Within DFT-PBEsol, In3GaN2As2 (Cmm2) is found to have an a-axis length of 7.458 angstrom, a lattice parameter b of 7.766 angstrom, a lattice parameter c of 5.473 angstrom, a mass density of 6.204 g/cm³ and an average nearest-neighbour interatomic distance of 2.203 angstrom.
Within DFT-r2SCAN, VMoP2 (P-3m1) is found to have a ΔEf of -0.79 eV atom⁻¹.
TiSeTe (C2/m, #12) was studied in r2SCAN+rVV10, where its volume equals 24.8 Å³ per atom.
Within DFT-HSE06, Ge5SiN8 (F-43m) (-1.5% biaxial strain in the (111) plane) is found to have a theoretical Eg (direct) of 3.338 eV.
Within SevenNet-l3i5+D3(BJ) (machine-learned potential), SbBr3 (P-1, #2) (at 4 GPa) is found to have a volume of 28.4 Å³ per atom. In experiments on SbBr3 (P212121) at ambient pressure, the volume is 34.39 Å³/atom (diffraction).
HfZr2SiO8 (I-42m, #121) (at 15 GPa) was studied in CAM-B3LYP, where its theoretical Eg (direct) equals 9.659 eV.
Within DFT-r2SCAN, In4BiSb2Se (I-42m, #121) ((100) biaxial strain, ε = +1%) is found to have a min. optical phonon freq. at Γ (imag. as negative) of 34.26 1/cm.
Within MACE-MPA-0 (machine-learned potential), AgZnPO4 (I-4) is found to have a compression modulus of 54 GPa.
Within DFT-PBEsol, Cd3SeTe2 (C2/c, #15) is found to have a ΔEf of -0.32 eV atom⁻¹.
Within r2SCAN+rVV10, Zr6Sn2O (Fm-3m, #225) is found to have a near-Fermi-level density of states (DOS, window half-width ≈ 0.2 eV) of 1.021 states/eV per atom.
Within TM, HfRu2In (Fm-3m, #225) is found to have a theoretical E_gap of 0.00 eV.
K2NiF4-type Ba2SnO4 was studied in QSGW, where its theoretical E_gap equals 5.66 eV.
Within DFT-r2SCAN, LaBiScAlO6 (R3, #146) is found to have a volume of 12.1 Å³ per atom.
VTiSiC3 (P3m1, #156) ([11-20]–[1-100] shear strain: +2.4%) was studied in DFT-r2SCAN, where its near-Fermi-level density of states (DOS, window half-width ≈ 0.2 eV) equals 0.397 states/eV per atom, its energy difference ΔE with respect to the unstrained lattice equals 2.298 meV/atom and its shearing stress equals 2.662 GPa.
TiSnS4 (I-4) was studied in r2SCAN+rVV10, where its electron band mass equals 0.68 mₑ.
Within EV93, SeF6 (Im-3m, #229) (at 8 GPa) is found to have a theoretical Eg (direct) of 4.913 eV.
Cu2HgSnS3Te (Cm, #8) was studied in PET-MAD-S 1.6 (machine-learned potential), where its ΔEf equals -0.33 eV atom⁻¹.
Within HSEsol+SOC, PtZn2In (I-4m2, #119) is found to have a theoretical E_gap of 0.00 eV.
RbH (P63/mmc, #194) was studied in SevenNet-l3i5 (machine-learned potential), where its volume equals 27.1 Å³ per atom. Experiment gives RbH (Fm-3m) a volume of 27.50 Å³/atom (diffraction).
Mg6RhIn2 (P-62m, #189) was studied in SCAN, where its near-Fermi-level density of states (DOS, window half-width ≈ 0.2 eV) equals 0.322 states/eV per atom.
Within DFT-HSE06, LiBeSb (F-43m) is found to have a theoretical Eg (direct) of 2.553 eV.
Cu3Sc2AlO6 (C2/m) was studied in DFT-PBEsol, where its mean electronic dielectric constant ε∞ equals 6.046, its directionally averaged lattice thermal conductivity κL at 300 K equals 12.74 W/m-K, its direction-averaged lattice contribution to the thermal conductivity at 300 K with every element isotopically pure equals 12.85 W/m-K and its n_avg (long-wavelength limit, mean over directions) equals 2.459.
Within r2SCAN+D3(BJ)-ATM, LiBSe2 (I-42d, #122) is found to have a volume of 17.5 Å³ per atom.
K2InH5 (P4/mmm, #123) was studied in DFT-PBEsol, where its hole effective mass (harmonic mean over directions) equals 0.665 mₑ, its Hill shear modulus equals 10.35 GPa, its Hill Young's modulus EH equals 25.90 GPa, its elastic tensor component C11 equals 33.34 GPa and its elastic tensor component C12 equals 1.30 GPa.
BeZn3Se4 (Pm, #6) ((010) biaxial strain, ε = +2.4%) was studied in DFT-PBEsol, where its volume equals 21.6 Å³ per atom.
Within HISS, Cd3GeI8 (R-3m, #166) (under biaxial strain of +1% in the (0001) plane, other dimensions fixed) is found to have a theoretical E_gap of 2.82 eV.
ordered ZnS0.8Te0.2 (I-4m2, #119) was studied in PBE0-1/3, where its min. optical phonon freq. at Γ (imag. as negative) equals 53.21 1/cm.
Within DFT-r2SCAN, MoCo2B2 (I4/mmm, #139) is found to have a volume of 9.2 Å³ per atom.
Within DFT-PBEsol, Cd2BeS2Te (P3m1) is found to have a volume of 23.9 Å³ per atom.
Within DFT-HSE06, ordered Sr0.5Ca0.5WO4 (I-4, #82) is found to have a theoretical E_gap of 5.86 eV.
ordered In0.5Ga0.5As0.5P0.5 (P-4m2, #115) (uniaxial strain ∥ [001]: +1.5%, transverse dimensions constant) was studied in DFT-PBEsol (remark: without LO-TO splitting), where its ω_max(Γ) equals 335 1/cm.
Within r2SCAN+D3(BJ)-ATM, TlSeO3F (P21/m, #11) is found to have a mean electronic dielectric constant ε∞ of 3.766 and a n_avg (long-wavelength limit, mean over directions) of 1.941.